Within PBE, ordered Si$_{0.5}$Ge$_{0.5}$O$_2$ (space group #186) is found to have a calculated band gap of 4.07 eV. Within PBE+D3(BJ), W$_2$Ta$_2$O$_{11}$ (space group #166) is found to have a calculated band gap of 2.89 eV. Within LDA, ZnMgSiO$_4$ (space group #24) is found to have a calculated band gap of 3.40 eV. ordered Mg$_{0.25}$Zn$_{0.75}$O (space group #8) was studied in HSE06@PBE, where its calculated band gap equals 3.13 eV. In the lab, Mg0.25Zn0.75O (alloy, P63mc) shows a band gap of 3.83 eV (film, optical absorption). Within PBEsol, the (100) surface plane of TiHfN (space group #65) (10.4 Å thick film) is found to have a calculated band gap of 0.00 eV. The (11$\bar{2}$0) surface plane of ZrMg (space group #166) (7.6 Å thick film) was studied in LDA, where its calculated band gap equals 0.00 eV. aluminum orthotantalate (space group #13) was studied in PBE, where its calculated band gap equals 3.61 eV. Within HSE06@PBE, the (111) surface of vacancy-ordered double perovskite Cs2PbCl6 (space group Fm-3m) (12.5 Å film) is found to have a calculated band gap of 2.69 eV. The (010) surface plane of HfNbO4 (space group No. 59) (t_film = 7.2 Å) was studied in LDA, where its calculated band gap equals 0.16 eV. CoFeSc$_2$O$_6$ (space group #146) was studied in HSE06, where its calculated band gap equals 3.65 eV. Within HSE06@PBE, a sheet of In$_6$Se$_3$Te$_2$S (space group #8) (layer count 1) is found to have a calculated band gap of 2.25 eV. Within LDA, the (10$\bar{1}$0) surface plane of ordered Sn$_{0.5}$Ge$_{0.5}$ (space group #186) (H-passivated thin film, t = 7.4 Å) is found to have a calculated band gap of 0.76 eV. Ni$_6$PSn$_2$ (space group #189) was studied in r2SCAN, where its calculated band gap equals 0.00 eV. Sn3PbSe4 (space group Pm-3m) was studied in AM05, where its calculated band gap equals 0.00 eV. Within RPBE, the (010) surface plane of Os$_2$P$_2$NCl (space group #7) (11.2 Å thick film) is found to have a calculated band gap of 0.00 eV. Within LDA, a sheet of Mn2VSbTe5 (space group P3m1) (2 layers) is found to have a calculated band gap of 0.00 eV. The (100) surface plane of CSi$_3$ (space group #42) (5.1 Å thick film) was studied in PBE, where its calculated band gap equals 0.00 eV. The (110) surface of RuFe2Ni3 (space group P4/mmm) (7.1 Å film) was studied in PBEsol, where its calculated band gap equals 0.00 eV. The (10$\bar{1}$0) surface plane of mercury(II) sulfide (space group #186) (3.6 Å thick film) was studied in PBEsol, where its calculated band gap equals 0.75 eV. As measured, bulk HgS (P3121) has a band gap of 2.1 eV (red form). Within PBE+rVV10L, a sheet of Fe$_2$AsI (space group #99) (4-layer) is found to have a calculated band gap of 0.00 eV. 3R-moly disulfide (space group #160) was studied in PBE+D2, where its calculated band gap equals 0.75 eV. Within PBEsol, MgGeTi2O6 (space group R3, #146) is found to have a calculated band gap of 1.54 eV. Within PBEsol, the (10$\bar{1}$0) surface plane of hexagonal zinc monoselenide (10.4 Å thick film) is found to have a calculated band gap of 1.69 eV. In the lab, bulk ZnSe (wurtzite, P63mc) shows a band gap of 2.8 eV (300 K, direct). Within PBE, the (100) surface plane of ZnCd$_2$Se$_3$ (space group #119) (6.4 Å thick film) is found to have a calculated band gap of 1.48 eV. Experiment gives bulk ZnCd2Se3 (alloy, P63mc) a band gap of 1.99 eV (295 K, photoluminescence). The (010) surface plane of β-TaNO (5.1 Å thick film) was studied in HSE06@PBE, where its calculated band gap equals 1.80 eV. In the lab, bulk TaNO (P21/c) shows an optical gap of 2.4 eV (at an unstated temperature, by diffuse reflectance). Within HSE06@PBE, the (100) surface plane of lithium zinc thiophosphate (space group #82) (8.6 Å thick film) is found to have a calculated band gap of 3.85 eV. Experimentally, bulk LiZnPS4 (I-4) has an optical gap of 3.38 eV (at an unstated temperature). The (110) surface plane of zinc blende boron monophosphide (9.6 Å thick film) was studied in SCAN, where its calculated band gap equals 0.77 eV. As measured, bulk BP (F-43m) has a band gap of 2.1 eV (indirect). A sheet of ordered InSe$_{0.5}$S$_{0.5}$ (space group #164) (4-layer) was studied in vdW-DF-cx, where its calculated band gap equals 0.81 eV. ferroelectric lithium metatantalate was studied in PBEsol, where its calculated band gap equals 3.80 eV. Experimentally, it has a band gap of 4.7 eV. Within HSE06, SnTi$_3$O$_8$ (space group #156) is found to have a calculated band gap of 5.12 eV. The (010) surface plane of CdNiPt$_2$ (space group #12) (4.1 Å thick film) was studied in PBE, where its calculated band gap equals 0.00 eV. Within GW (G₀W₀@PBE), MgZnO2 (space group P4/mmm) is found to have a calculated band gap of 3.22 eV. Measurements on Mg0.5Zn0.5O (alloy) find a band gap of 4.5 eV (film).